tetragonal Ge2SiN4 in I-42d, No. 122, -2% uniaxial strain along [001] | GW (G0W0@r2SCAN) | calculated smallest direct gap: 4.671 eV | median energy of the optical transitions: 11.04 eV
hexagonal Hf3Pt2PdAl3 in P-62m, No. 189 | optB88-vdW | density of states within about 0.2 eV of the Fermi level: 0.297 states/eV per atom
tetragonal CoCuIn in I4mm, No. 107, at 4 GPa | MACE-MPA-0 (machine-learned potential) | volume: 13.9 Å³/atom
tetragonal ordered Sc0.25Ga0.5Al0.25N in I-4, No. 82 | r2SCAN meta-GGA | elastic Debye temperature: 606.5 K
trigonal MoSnPt3Se10 in P3m1, No. 156 | MS-PBEl (remark: doubtful: it includes the strain energy of another functional's geometry) | formation energy: -0.29 eV/atom
NiPdHg2 in P4/mmm | r2SCAN meta-GGA | volume: 16.6 Å³/atom
tetragonal TiCoIrAl in P4222, No. 93 | r2SCAN meta-GGA | density of states within about 0.4 eV of the Fermi level: 0.307 states/eV per atom | spin polarisation near the Fermi level: 74.53 % | largest spin moment on one atom: 1.335 μB
hexagonal CaHgGe in P63/mmc, No. 194 | DFT-LDA | density of states within about 0.2 eV of the Fermi level: 0.179 states/eV per atom
orthorhombic C2H6IN in Pbca, No. 61 | rVV10 | formation energy: -0.09 eV/atom
orthorhombic CrAl2 in Pnma, No. 62, no spin | r2SCAN meta-GGA | volume: 13.5 Å³/atom
orthorhombic GeC in Imm2, No. 44 | SOGGA (remark: doubtful: it includes the strain energy of another functional's geometry) | formation energy: 1.25 eV/atom
orthorhombic Tb3ZrAs4 in Cmmm, No. 65 | HSE06 hybrid DFT | volume: 23.5 Å³/atom
rhombohedral SrMg2Au2Sn2 in R-3m, No. 166 | DFT-LDA | density of states within about 0.2 eV of the Fermi level: 0.240 states/eV per atom
rhombohedral LaYO3 in R-3, No. 148, at 9 GPa | WC | volume: 14.7 Å³/atom
tetragonal RuIn3 in P42/mnm, No. 136, -1.6% uniaxial strain along [100] | HSE06 hybrid DFT | lattice constant c: 7.321 Å | density: 8.343 g/cm³ | mean distance to the nearest neighbour: 2.652 Å | shortest distance from In to its first shell of neighbours: 2.620 Å | longest distance from In to its first shell of neighbours: 2.795 Å | mean transverse strain: 0.516 %; vs lab value: unstrained RuIn3 (P42/mnm): a = 7.003, c = 7.247 Å (diffraction)
monoclinic CsK2Ag3C6 in C2/m, No. 12 | HSE06 hybrid DFT (remark: doubtful) | mean electron effective mass: 0.75 m_e
monoclinic In2SnF6 in C2/m, No. 12 | r2SCAN meta-GGA | onset of strong absorption (10 per μm): 2.779 eV | reflectance at 589 nm: 12.56 % | refractive index at 589 nm: 2.098 | extinction coefficient at 589 nm: 0.000 | refractive index at 193 nm: 1.425 | extinction coefficient at 193 nm: 0.668
Li5PSe in P4/mmm | r2SCAN meta-GGA (remark: doubtful) | hole mass (harmonic mean over directions): 0.479 m_e
C2Cl2FNS in P212121 | HSE06+D3 | calculated band gap: 5.24 eV
Hg2Zn2S3Te in R3m | PET-MAD-S 1.6 (machine-learned potential) | volume: 24.7 Å³/atom
monoclinic YLuGe2O7 in C2, No. 5 | mBJ (remark: doubtful) | hole mass (harmonic mean over directions): 4.164 m_e
Sc2Ti6N in Fm-3m, -1.5% uniaxial strain along [001] | r2SCAN meta-GGA | calculated band gap: 0.00 eV
wurtzite BP in P63mc, +6.75% shear strain between [1-100] and [11-20] | rSCAN | hole mass (harmonic mean over directions): 0.340 m_e | energy relative to the unstrained cell: 30.85 meV/atom | shear stress: 12.58 GPa
tetragonal Ta2NbAl5 in I4/mmm, No. 139 | r2SCAN meta-GGA | density of states within about 0.2 eV of the Fermi level: 0.341 states/eV per atom | shear modulus (Hill average): 76.25 GPa | Young's modulus (Hill average): 195.4 GPa | elastic constant C11: 202.2 GPa | elastic constant C12: 153.2 GPa | elastic constant C13: 107.4 GPa